DFT results

When Mg3ZnO4 [Cmmm] is calculated with optB86b-vdW, the bulk modulus is 164 GPa.

When Pb7Bi4Se13 [C2/m] (-0.5% uniaxial strain along [100]) is calculated with GFN1-xTB (tight binding), the energy relative to the unstrained cell is 0.098 meV/atom and the uniaxial stress, positive in tension is -0.224 GPa.

When VNbTi₂N₄ [#160] is calculated with MACE-MPA-0 (machine-learned potential), the bulk modulus is 254 GPa.

In experiments on FeCo (Pm-3m), the ordered moment is 2.9 μB (for Fe). We ran AM05 on FeCo [#166] and found that its density of states within about 0.2 eV of the Fermi level is 1.286 states/eV per atom, its mean Fermi velocity is 2.653 10⁵ m/s, its spin polarisation near the Fermi level is -36.57 % and its largest spin moment on one atom is 2.337 μB.

When TaNb5N6 [P-6m2] (+1.2% biaxial strain in the (0001) plane) is calculated with MACE-MPA-0 (machine-learned potential), the volume is 11.0 Å³ per atom.

When GeSb₂S₄ [#160] is calculated with DFT-HSE06 (remark: doubtful: the step to a band edge, which was taken from another method's bands, may not hold here), the computed smallest direct gap is 0.307 eV.

When B2 TiCo [Pm-3m] (-2.25% uniaxial strain along [111]) is calculated with SCAN (remark: doubtful), the density of states within about 0.2 eV of the Fermi level is 1.423 states/eV per atom and the mean Fermi velocity is 3.051 10⁵ m/s.

We ran DFT-PBE on GeSiN2O [Cc] (at 4 GPa) and found that its computed smallest direct gap is 3.926 eV.

When NbHfC₂ [#123] is calculated with DFT-PBEsol (remark: without LO-TO splitting), the top optical phonon is 645 cm⁻¹.

We ran HSE06@PBE on GaBP₂ [#156] (+2% strain along the [0001] axis, no transverse cell relaxation) and found that its computed smallest direct gap is 1.847 eV.

We ran DFT-PBEsol on PbBa₂GeO₆ [#123] and found that its energy of formation is -2.03 eV per atom.

When SrMgCuBi2 [P3m1] is calculated with MACE-MPA-0 (machine-learned potential) (remark: without LO-TO splitting), the top optical phonon is 239 cm⁻¹.

We ran optB88-vdW on t-Te ([11̄00]–[0001] shear strain: +4.5%) and found that its lowest optical phonon at the zone centre (negative if imaginary) is 76.40 cm⁻¹.

We ran DFT-PBE on a 2D sheet of MoS₂ (remark: without LO-TO splitting) and found that its top optical phonon is 457 cm⁻¹.

As measured, unstrained SiO2 (amorphous, fused silica) has a band gap of 9.0 eV (298 K). We ran GW (G0W0@PBE) on β-quartz SiO₂ (uniaxially strained by +3% along [0001]) and found that its computed band gap is 8.64 eV.

We ran MACE-MPA-0 (machine-learned potential) on Mg2CuO3 [Immm] (-0.8% uniaxial strain along [010]) and found that its volume is 9.6 Å³ per atom.

We ran DFT-PBEsol on zincblende BeS (uniaxially strained by -1.5% along [001]) and found that its volume is 14.1 Å³ per atom.

When SnOS [#198] is calculated with GLLB-SC, the computed band gap is 0.79 eV.

We ran DFT-r2SCAN on KCs [#221] (ε_biax = -3% in the (001) plane, all other strains zero) and found that its density of states within about 0.2 eV of the Fermi level is 0.919 states/eV per atom, its mean Fermi velocity is 4.719 10⁵ m/s, its energy relative to the unstrained cell is 3.197 meV/atom and its mean in-plane stress, positive in tension is -0.161 GPa.

We ran PET-MAD-S 1.6 (machine-learned potential) on W₅Nb [#65] and found that its volume is 16.3 Å³ per atom.

We ran DFT-PBE on Ti₃WHfC₅ [#160] ((0001) biaxial strain, ε = -1.5%) and found that its volume is 10.5 Å³ per atom.

We ran LAK on Sb3Al2N2P3 [R3m] (at 2.5 GPa) and found that its density of states within about 0.2 eV of the Fermi level is 0.261 states/eV per atom.

We ran LAK on Pd₂ZrSrSb₂ [#160] and found that its computed smallest direct gap is 0.330 eV.

We ran DFT (LDA) on cubic TiPbO₃ [#221] (at 8 gigapascals) and found that its hole mass (harmonic mean over directions) is 0.404 m_e.

When Hf₄S₆TeSe [#6] is calculated with PBE+D3(BJ), the density of states within about 0.4 eV of the Fermi level is 0.096 states/eV per atom.

When Al4Sb3P [P-43m] (+3% uniaxial strain along [111]) is calculated with PBE+D3, the mean electron mass is 0.20 electron masses.

We ran DFT (LDA) on NbCrS₄ [#187] (remark: doubtful; without LO-TO splitting) and found that its top optical phonon is 463 cm⁻¹.

Experiment gives CuAlO2 (P63/mmc) a volume of 9.99 Å³/atom (diffraction). We ran PET-MAD-S 1.6 (machine-learned potential) on 2H-CuAlO2 [P63/mmc] and found that its volume is 9.9 Å³ per atom.

When Ca₂SSe [#187] is calculated with DFT-r2SCAN, the computed band gap is 3.04 eV.

We ran DFT-PBE on AuPd₂ [#63] and found that its density of states within about 0.2 eV of the Fermi level is 1.227 states/eV per atom.

When In₂Ca [#194] ((0001) biaxial strain, ε = +1.2%) is calculated with DFT (LDA), the volume is 25.5 Å³ per atom.

We ran DFT-PBE on ZrTi5N4O6 [Cm] (+1% biaxial strain in the (001) plane, other dimensions held) and found that its mean electron mass is 1.32 electron masses.